When monoclinic Zn2CaRb2Se3S [Cm, No. 8] is calculated with DSH, the calculated band gap is 3.59 eV.

We ran HSE06 on the (001) face of orthorhombic MoHfGe [Pnma, No. 62] (slab thickness = 16.5 Å) and found that its calculated band gap is 0.00 eV.

In experiments on bulk CeCu2Si2 (I4/mmm), the band gap is 0 eV (a metal, no gap). When the (100) surface of CeCu2Si2 [I4/mmm] (6.0 Å film) is calculated with HISS, the calculated band gap is 0.00 eV.

When a film with its surfaces parallel to the (100) planes of MgBaAsF (film thickness ~11 Å, plane indexed on the ordered lattice) is calculated with HSE06, the calculated band gap is 1.89 eV.

We ran HISS on a (101) film of Ta3WMn2 (about 12 Å thick ({310} on the underlying cubic axes)) and found that its calculated band gap is 0.00 eV.

When the (11-20) face of rhombohedral LaOH [R-3m, No. 166] (slab thickness = 8.0 Å) is calculated with HISS, the calculated band gap is 4.11 eV.

We ran HSEsol+SOC on the (110) face of monoclinic BiSO3F [P2_1/m, No. 11] (slab thickness = 7.6 Å) and found that its calculated band gap is 3.85 eV.

We ran B1WC on trigonal SnLaSbO6 [P-31m, No. 162] and found that its calculated band gap is 3.45 eV.

When the (10-11) face of rhombohedral Al4Pt2Co [R-3m, No. 166] (slab thickness = 10.7 Å) is calculated with r2SCAN+rVV10, the calculated band gap is 0.00 eV.

We ran HISS on a (100) film of FeCo2Pt (about 7 Å thick) and found that its calculated band gap is 0.00 eV.

In the lab, NaSbS2 (C2/c) shows an optical gap of 1.73 eV (at room temperature, by diffuse reflectance, on a powder). We ran HSEsol on the (001) face of monoclinic NaSbS2 (slab thickness = 11.3 Å) and found that its calculated band gap is 1.39 eV.

We ran LDA on LaGa [Cmcm] and found that its calculated band gap is 0.00 eV.

We ran BEEF-vdW on monoclinic Al7Ni2Co3Pt2 [P2/m, No. 10] and found that its calculated band gap is 0.00 eV.

When tetragonal AgSr4 [I4/m, No. 87] is calculated with PBEsol+D3, the calculated band gap is 0.00 eV.

When the (100) face of orthorhombic SnCdPbTe3 [Imm2, No. 44] (slab thickness = 8.8 Å) is calculated with HSEsol+SOC, the calculated band gap is 0.44 eV.

When a sheet of ThNI [P4/nmm] (1 layer) is calculated with r2SCAN+D3(BJ), the calculated band gap is 3.13 eV.

We ran PBEsol on the (11-20) surface of MgCd4Te5 [R3m] (6.9 Å film) and found that its calculated band gap is 1.67 eV.

When orthorhombic FeCa3N3 [Cmcm, No. 63] is calculated with HSE06, the calculated band gap is 1.08 eV.

When rhombohedral AlB3As4 [R3m, No. 160] is calculated with HSE06, the calculated band gap is 0.72 eV.

When rhombohedral Zn3La2Mg3 [R3m, No. 160] is calculated with WC, the calculated band gap is 0.00 eV.

We ran HSE06 on the (110) face of tetragonal SnAgMg [I4/mmm, No. 139] (slab thickness = 9.0 Å) and found that its calculated band gap is 0.00 eV.

When the (10-10) surface of Zr2VCo3 [P63/mmc] (8.7 Å film) is calculated with HSEsol, the calculated band gap is 0.00 eV.

As measured, bulk MnS2 (Pa-3) has a band gap of 2.0 eV (approximate value quoted from Zhou et al.). When an ultrathin sheet of trigonal MnS2 [P-3m1, No. 164] (N = 2 layers) is calculated with rVV10+SOC, the calculated band gap is 0.00 eV.

We ran HISS on a sheet of TaMoSe4 [Pmma] (1 layer) and found that its calculated band gap is 0.00 eV.